La6Sb3Se2S (space group C2/m), uniaxial strain ε = -3% along [010] | HSE06 | calculated band gap 0.0 eV
Ir4Sb4TeSe3 (space group R3) | HSE06 | calculated band gap 1.7 eV
Cs4OCl2 (space group I4/mmm) | r2SCAN | calculated band gap 0.9 eV
CsTaO3 (space group Pm-3m) | BLYP | calculated band gap 1.9 eV
cubic CaZrO3 (space group Pm-3m) | r²SCAN50 | calculated band gap 8.4 eV
SiP (space group R-3m), +2% biaxial strain in the (0001) plane | sX-LDA | calculated band gap 0.5 eV [observed: unstrained SiP (Cmc21): band gap = 1.71 eV]
indium sesquioxide (space group C2/m) | HSE06 | calculated band gap 2.1 eV [observed: In2O3 (Ia-3): band gap = 2.6 eV]
mercuric selenide (space group P42/mnm) | mBJ (remark: doubtful: the gap is so narrow that the bands may be crossed or inverted) | calculated band gap 0.1 eV [observed: HgSe (F-43m): band gap = 0.0 eV (zero-gap material)]
FrCsAgGaCl6 (space group F-43m), on the lattice of FrCsAgInCl6 | N12-SX | calculated band gap 2.4 eV
KAg3SnSe4 (space group P-43m) | HSE06 | calculated band gap 1.9 eV
alpha-tin(II) sulfide (space group Pnma), +2% axial strain along [001] at fixed cross-section | HSE06 | calculated band gap 1.5 eV [observed: unstrained SnS (Pnma): band gap = 1.01 eV (powder, diffuse reflectance spectroscopy)]
Ti6C5 (space group C2/m) | HSEsol | calculated band gap 0.0 eV
Ca2SnF8 (space group C2/m), applied [010]–[001] shear of +0.75% | HSE06 | calculated band gap 7.1 eV
PtAu3 (space group C2/m), -2.4% (001) biaxial strain | HISS+SOC | calculated band gap 0.0 eV
WTaPd4 (space group P4/mmm) | PBEsol+DMFT | calculated band gap 0.0 eV
Sc2InGaN4 (space group P3m1), uniaxial strain ε = -0.8% along [0001] | GW (G0W0 from r²SCAN) | calculated band gap 2.5 eV
Rb2YGaBr6 (space group R-3), cell parameters taken from Rb2ScGaBr6 | DD-r²SCANH | calculated band gap 5.0 eV
gallium sesquisulfide (space group R-3) | RS-DDH | calculated band gap 1.2 eV [observed: Ga2S3 (Cc): band gap = 2.8 eV]
Cs3KAu2AsP (space group Pm) | HSE06 | calculated band gap 1.4 eV
orthorhombic vanadia (space group Pmmn), uniaxial strain ε = +4.5% along [010] | GW (G0W0 from r²SCAN) | calculated band gap 3.4 eV [observed: unstrained V2O5 (orthorhombic, Pmmn): optical gap = 2.2 eV (single crystal, optical absorption edge)]
CdZn3S4 (space group P-4m2) | r2SCAN | calculated band gap 2.2 eV [observed: Cd0.25Zn0.75S (alloy, P63mc): band gap = 3.2 eV (film, optical absorption)]
AgSc4AlSe8 (space group P-42m) | CAM-B3LYP | calculated band gap 5.3 eV
BiAsO4 (space group I41/a), -1.5% biaxial strain in the (110) plane, other dimensions held | r²SCAN0 | calculated band gap 5.5 eV
BaCdSnO4 (space group Pmc21) | r²SCAN+D3(BJ) | calculated band gap 2.1 eV